ordered Ge0.75Si0.25O2 (Pmmm) by GGA-PBEsol → volume 9.0 Å³/atom
ordered Y2As0.5Sb0.5Bi (P2/m) by GGA-PBEsol → volume 28.2 Å³/atom
ordered VTe1.75Se0.25 (P3m1) by r2SCAN+D3(BJ) → volume 24.9 Å³/atom
Al3ZnSc2 (R-3m), +0.75% biaxial strain in the (0001) plane by HSE06 hybrid DFT → volume 18.0 Å³/atom
Hf5S (C2/m) by GAM → volume 21.2 Å³/atom
zirconium trisulfide (ZrS3) (P2_1/m), +3% uniaxial strain along [010] by HSE06+D3(BJ) → volume 20.0 Å³/atom
V4NbSc (F-43m) by HSE06 hybrid DFT → volume 15.7 Å³/atom
Zn3AgKO4 (Cm) by HSE06 hybrid DFT → volume 13.7 Å³/atom
Rh6Os3Nb2Ta (C2/m) by r2SCAN meta-GGA → volume 14.6 Å³/atom
MgCd3S3Se (P3m1) by AM05 → volume 25.4 Å³/atom
Cu2SnS2Te (Imm2), at 12 GPa by DFT-LDA → volume 18.9 Å³/atom
K2TeBr4I2 (I4/m) by MACE-MPA-0 (machine-learned potential) → volume 40.9 Å³/atom
ilmenite-type MgGeO3 (R-3) by rigid-ion Morse (force field) → volume 9.9 Å³/atom; vs expt.: volume 9.67 Å³/atom (diffraction)
TiRuAgPt (Pmmm) by BEEF-vdW → volume 15.6 Å³/atom
In7As5Sb2 (I-4m2) by AM05 → volume 30.2 Å³/atom
CdAgNaGeSe4 (I-4), +0.5% uniaxial strain along [100] by PET-MAD-S 1.6 (machine-learned potential) → volume 27.3 Å³/atom